Computed values

Ti2Pt2Ag2InAl (P-4m2) was studied in DFT (LDA) (remark: doubtful: it includes the strain energy of another functional's geometry), where its formation energy equals -0.53 eV/atom. BaSr3Pd (I4mm) was studied in DFT-r2SCAN (remark: doubtful), where its resistivity from phonons at 300 K (in the basal plane) equals 61.55 μΩ cm, its resistivity from phonons at 300 K (along c) equals 45.15 μΩ cm, its electron-phonon coupling constant λ equals 0.147 and its electrons' mean free path at 300 K equals 10.89 nm. ZnAgPd2 (No. 225) (under 16 GPa) was studied in DFT-PBEsol, where its lowest optical phonon at the zone centre (negative if imaginary) equals 179.8 cm⁻¹. Within PET-MAD-S 1.6 (machine-learned potential), PdHf4 (No. 139) is found to have an elastic constant C44 of 68.53 GPa, a Poisson's ratio (Hill average) of 0.312, a longitudinal speed of sound in a polycrystal of 3.362 km/s, a transverse speed of sound in a polycrystal of 1.758 km/s and an elastic Debye temperature of 213.6 K. Within vdW-DF2, ZrHf2SeS5 (No. 8) (remark: doubtful: it includes the strain energy of another functional's geometry) is found to have an energy of mixing from Hf2ZrS6 and Hf2ZrSe6 in the Cm structure of 0.719 meV/atom. Within DFT-r2SCAN, β-gallium(III) oxide (No. 12) (remark: without LO-TO splitting) is found to have a highest zone-center phonon frequency of 761 cm-1. Measurements on Ga2O3 (C2/m) find a highest zone-centre phonon of 766.2 cm⁻¹ (beta (monoclinic), single crystal, Raman spectroscopy). Within DFT-r2SCAN, Al4CdAs4S (No. 160) is found to have an elastic constant C13 of 38.91 GPa, an elastic constant C33 of 145.2 GPa, an elastic constant C44 of 32.16 GPa, a Poisson's ratio (Hill average) of 0.277, a longitudinal speed of sound in a polycrystal of 5.597 km/s and a transverse speed of sound in a polycrystal of 3.110 km/s. Hf2BiNaO6 (No. 44) (uniaxial strain ∥ [001]: +2%) was studied in HISS+SOC, where its volume equals 13.3 Å³/atom. W4GeSi7 (No. 25) was studied in SevenNet-l3i5 (machine-learned potential), where its volume equals 13.9 Å³/atom. Mn5Cd2Te7 (No. 160) was studied in DFT-PBEsol (remark: not the ground state), where its volume equals 31.5 Å³/atom. NbGa3 (I4/mmm) (+1.6% uniaxial strain along [001], other dimensions held) was studied in DFT-PBEsol, where its lowest optical phonon at the zone centre (negative if imaginary) equals 80.34 cm⁻¹, its resistivity from phonons at 300 K (in the basal plane) equals 26.09 μΩ cm, its resistivity from phonons at 300 K (along c) equals 25.14 μΩ cm, its electron-phonon coupling constant λ equals 0.133 and its electrons' mean free path at 300 K equals 23.73 nm. HfSc2N3 (No. 139) was studied in DFT-r2SCAN, where its density equals 7.536 g/cm³, its mean distance to the nearest neighbour equals 2.232 Å, its lattice constant a equals 3.186 Å, its lattice constant c equals 13.47 Å and its mean distance from the Hf site to its 6 nearest neighbours equals 2.242 Å. RhRu2ScB2 (No. 65) was studied in revTPSS (remark: doubtful: it includes the strain energy of another functional's geometry), where its formation energy equals -0.53 eV/atom. Within DFT-r2SCAN, ZnMgTe2 (No. 26) (ε_biax = +2.4% in the (100) plane, all other strains zero) is found to have a static dielectric constant of 9.3. PtAuMoTa (No. 47) was studied in DFT-HSE06, where its lowest optical phonon at the zone centre (negative if imaginary) equals 74.96 cm⁻¹. Within PET-OMat-S (machine-learned potential), Zr2N (No. 141) is found to have a lowest optical phonon at the zone centre (negative if imaginary) of 162.5 cm⁻¹. Sn2SrBaN4 (No. 82) (uniaxial strain ∥ [110]: +0.5%) was studied in DFT-r2SCAN, where its lattice constant c equals 7.843 Å, its density equals 6.040 g/cm³, its mean distance to the nearest neighbour equals 2.225 Å, its shortest distance from Ba to its first shell of neighbours equals 2.721 Å, its longest distance from Ba to its first shell of neighbours equals 2.721 Å and its mean transverse strain equals -0.239 %. 9R perovskite barium metasilicate (uniaxial strain ∥ [1-100]: -4.5%) was studied in DFT-PBEsol (remark: without LO-TO splitting), where its highest zone-center phonon frequency equals 817 cm-1. Within MACE-MPA-0 (machine-learned potential), Cs2RbNbSe3Te (Cm) is found to have a bulk modulus of 13 GPa. W3MoS8 (Pmm2) was studied in r2SCAN+D3(BJ), where its lattice constant a equals 3.168 Å, its lattice constant b equals 12.39 Å, its lattice constant c equals 5.488 Å, its density equals 6.967 g/cm³, its mean distance to the nearest neighbour equals 2.402 Å and its mean distance from S to its 3 nearest neighbours equals 2.403 Å. InPS3Se (No. 1) (uniaxial strain ∥ [001]: -3%) was studied in evGW@r2SCAN, where its calculated band gap equals 3.82 eV. AlRu2Fe (No. 166) was studied in DFT-HSE06, where its density of states within about 0.4 eV of the Fermi level equals 0.411 states/eV per atom, its highest zone-centre vibration of the computed cell equals 344.2 cm⁻¹ and its largest spin moment on one atom equals 3.507 μB. Within B1WC, Zn4Mg2Se4STe (No. 1) is found to have a calculated band gap of 2.68 eV. AuV (No. 51) was studied in DFT (LDA), where its density of states within about 0.2 eV of the Fermi level equals 1.060 states/eV per atom and its mean Fermi velocity equals 2.523 10⁵ m/s. In3NAsSb (No. 156) (uniaxial strain ∥ [1-100]: +0.5%) was studied in DFT-r2SCAN, where its lattice constant a equals 4.143 Å, its lattice constant c equals 10.48 Å, its density equals 5.943 g/cm³, its mean distance to the nearest neighbour equals 2.445 Å, its shortest distance from In to its first shell of neighbours equals 2.162 Å and its longest distance from In to its first shell of neighbours equals 2.741 Å. CaMoO4 (P21/c) was studied in DFT-HSE06, where its calculated smallest direct gap equals 6.198 eV. Measurements on CaMoO4 (tetragonal scheelite, I41/a) find a band gap of 4.5 eV (single crystal, optical absorption). Within DFT-HSE06, zircon-type titanium orthosilicate is found to have a calculated band gap of 4.36 eV. Within DFT-PBEsol, NiFe3B2 (No. 42) is found to have a lowest optical phonon at the zone centre (negative if imaginary) of 157.5 cm⁻¹. Within DFT-PBEsol, TiAuAg2 (I4/mmm) is found to have an elastic constant C12 of 128.2 GPa, an elastic constant C13 of 129.1 GPa, an elastic constant C33 of 167.0 GPa, an elastic constant C44 of 79.53 GPa, a largest spin moment on one atom of 0.311 μB and a Drude plasma energy (mean over directions) of 3.434 eV. VSeCl (No. 11) was studied in r2SCAN+D3(BJ) (remark: doubtful: it relaxed to a cell whose proportions differ from the given one's by over 8%), where its net magnetic moment equals 0.67 μB/atom. Sn2Cu2Pd (No. 187) was studied in MS0, where its calculated band gap equals 0.00 eV. Within PET-OMat-S (machine-learned potential), Sn2BeMgP2As2 (No. 1) is found to have a volume of 24.0 Å³/atom.